First-principles data

r²SCAN+rVV10 gives HgCdGeSe4 in I-4, #82 an average volume per atom of 26 Å³ per atom.

r2SCAN predicts that Cu2InSnS4 in I-42m, #121 has an average volume per atom of 22 Å³ per atom.

r²SCAN+U predicts that MnScIrO6 in P-31c, #163 has an average volume per atom of 10 Å³ per atom.

r²SCAN+rVV10 gives C28H28CdCl2N8 in P-1 an average volume per atom of 10 Å³ per atom.

r2SCAN gives TiNbPdAl in P4mm, #99 an average volume per atom of 16 Å³ per atom.

r2SCAN gives ScTa2Ga4 in I4/mmm an average volume per atom of 17 Å³ per atom.

r2SCAN predicts that YBe2B4O8(BO3) in Pna21, #33 has an average volume per atom of 10 Å³ per atom. As measured, YBe2B4O8(BO3) (Pna21) has a volume of 9.71 Å³/atom (293 K, diffraction).

r2SCAN gives KMnO4 in Pnma, #62 an average volume per atom of 16 Å³ per atom. Experimentally, it has a volume of 16.20 Å³/atom (diffraction).

r2SCAN predicts that Ba4Ru2WO12 in R3m, #160 has an average volume per atom of 14 Å³ per atom.

r2SCAN gives SrCu8P4 in I4/m, #87 an average volume per atom of 15 Å³ per atom.

r2SCAN predicts that Am3SbO3 in C2/m has an average volume per atom of 20 Å³ per atom.

r2SCAN gives La2Ni9Si in Cmmm an average volume per atom of 14 Å³ per atom.

r2SCAN predicts that SrZn2Si2 in P21/m, #11 has an average volume per atom of 19 Å³ per atom.

r2SCAN gives Heusler Pd2HfGa an average volume per atom of 16 Å³ per atom.

r2SCAN predicts that Zr4RhPd in Cmmm, #65 has an average volume per atom of 20 Å³ per atom.

r²SCAN+rVV10 gives Cs2RbK2CuSb2 in R-3m an average volume per atom of 38 Å³ per atom.